Computed values

Task: estimate the PET-OMat-S (machine-learned potential) result for a V_S^{×} center (site 1 of 5) in CdZn5S5Se in #156 (36-atom cell, chemical potentials of the pure elements).
Answer: formation energy 3.6 eV

Task: estimate the revPBE result for Hf3GeSi2N8 in #6 (remark: doubtful: it includes the strain energy of another functional's geometry).
Answer: formation energy from the elements -0.8 eV per atom

Q: What does PW91 give for a neutral B interstitial in ScTaC2 in R-3m (28-atom cell)?
A: The DOS within ~0.4 eV of EF is 0.197 states/eV per atom.

Task: estimate the DFT-LDA result for ZnSn3O4 in #107.
Answer: hole effective mass mh* harmonically averaged over directions 1.022 m_e

Q: What does PBE+D3(BJ) give for a two-dimensional crystal of HfSeS in #8 (layer count 1)?
A: The electron affinity χ is 5.0 eV.

Task: estimate the GGA-PBEsol result for a neutral Te vacancy in a sheet of GaTe (36-atom cell) (remark: doubtful).
Answer: electron affinity χ 4.6 eV

Task: estimate the GGA-PBE result for the (0001) surface of In2S3 in R-3c (11.7 Å film).
Answer: electron affinity χ 5.8 eV

Task: estimate the rev-vdW-DF2 result for a neutral S-on-Se antisite (site 1 of 3) in Mo2SSe3 in P3m1 (24-atom cell).
Answer: theoretical largest energy gap near the Fermi level 0.776 eV and theoretical gap between the highest occupied and lowest unoccupied levels 0.776 eV

Task: estimate the PBE+D3(BJ) result for LaYO2I2 in #74.
Answer: mean atomic volume 25 Å³/atom

Task: estimate the r2SCANh result for the (100) surface of SrHfO3 (strontium hafnium oxide) in #62 (11.6 Å slab).
Answer: electron affinity χ 1.6 eV

Task: estimate the GGA-PBE result for the (001) surface of Mn2Ru3 in #71 (13.3 Å slab) (remark: not the ground state).
Answer: surface energy σ 2.7 J/m2

Task: estimate the MACE-MPA-0 (machine-learned potential) result for Sc2TiSiO7 in Cm.
Answer: formation energy from the elements -3.4 eV per atom

Q: What does MACE-MPA-0 (machine-learned potential) give for AgInGe2O6 in #148?
A: The modulus of rigidity (Hill average) is 22.09 GPa, the E_Hill is 60.32 GPa, the C11 is 237.2 GPa, the C12 is 89.24 GPa, the C13 is 23.93 GPa and the C33 is 69.84 GPa.

Task: estimate the GGA-PBEsol result for the (11-20) surface of CSi3 in #160 (5.0 Å slab).
Answer: DOS within ~0.2 eV of EF 0.355 states/eV per atom

Task: estimate the optB88-vdW result for PdNiGe2 in #31 (remark: doubtful: it includes the strain energy of another functional's geometry).
Answer: formation energy from the elements -0.3 eV per atom

Task: estimate the DFT-LDA result for the (001) surface of beta-zirconium monosilicide in #63 (9.4 Å slab) (remark: doubtful: it includes the strain energy of another functional's geometry).
Answer: surface energy σ 2.1 J/m2

In experiments on SrSnO3 (Pnma), the volume is 13.13 Å³/atom (diffraction).
Task: estimate the GGA-PBE result for cubic strontium tin oxide.
Answer: mean atomic volume 14 Å³/atom

Task: estimate the GGA-PBEsol result for the (100) surface of YAgSb2 in #129 (4.3 Å slab).
Answer: mean nearest-neighbour (NN) spacing 2.898 Å, film thickness (nucleus to nucleus) 3.965 Å and shortest interatomic distance 2.804 Å

Task: estimate the GGA-PBE result for a Si_Sb center in K3SbSe4 (potassium tetraselenoantimonate) in #161 (sublattice concentration 1/4).
Answer: a-axis lattice constant 11.80 Å, unit-cell edge length c 13.39 Å, average bond length at the dopant site (4 nearest neighbors) 2.300 Å and volumetric strain based on volume per atom -0.922 %

Task: estimate the r²SCAN result for C49 titanium disilicide (ε_biaxial = +1.5%, strain plane (010)).
Answer: DOS within ~0.4 eV of EF 0.278 states/eV per atom

Q: What does GGA-PBE give for YPbPSe in #123?
A: The mean atomic volume is 26 Å³/atom.

Q: What does r²SCAN give for TaNb2N3 in #189?
A: The a-axis lattice constant is 5.109 Å, the unit-cell edge length c is 2.880 Å, the volumetric mass density is 10.43 g/cc, the mean nearest-neighbour (NN) spacing is 2.221 Å and the mean separation ⟨d⟩ between tantalum and its 6 closest neighbors is 2.212 Å.

Task: estimate the DFT-LDA result for ZrFe6Si5Ge in P-6m2 (remark: not the ground state; doubtful: it includes the strain energy of another functional's geometry).
Answer: formation energy from the elements -0.6 eV per atom

Q: What does GGA-PBE give for the (0001) surface of α-quartz GeO2 in P3121 (7.7 Å film)?
A: The electron affinity χ is 5.6 eV.

Q: What does PBE+D3(BJ) give for a sheet of TiCrI6 in R3 (1 layer)?
A: The electron affinity χ is 4.7 eV.

Q: What does r²SCAN give for a neutral Si-on-Co antisite in Co3NiSi8 in Pm-3m (24-atom cell, from the pure elements)?
A: The formation energy is 3.1 eV.

Q: What does DFT-LDA give for BaSrHfZrO6 in P2/m (remark: doubtful: it includes the strain energy of another functional's geometry)?
A: The formation energy from the elements is -3.7 eV per atom.

Task: estimate the GGA-PBEsol result for an Al_Si center in SiO2 (silicon(IV) oxide) in #182 (sublattice concentration 1/12).
Answer: a-axis lattice constant 5.135 Å, unit-cell edge length c 8.639 Å and volumetric strain based on volume per atom 2.712 %

Q: What does GGA-PBEsol give for the (110) surface of zincblende SnGe (H-terminated 4.4 Å slab)?
A: The E_vac − E_VBM is 4.9 eV.

Q: What does PBE+D3(BJ) give for BiSbSTe2 in #12?
A: The formation energy from the elements is -0.3 eV per atom.

Task: estimate the SevenNet-l3i5 (machine-learned potential) result for the (10-10) surface of CsTlI2 in #164 (18.0 Å slab).
Answer: surface energy σ 0.1 J/m2

As measured, bulk BaO (NaCl type, Fm-3m) has a smallest direct gap of 3.98 eV (single crystal, 2 K, direct gap at X point).
Task: estimate the HSE06@PBE result for the (110) surface of rocksalt baria (7.8 Å slab).
Answer: theoretical minimum direct energy gap 3.060 eV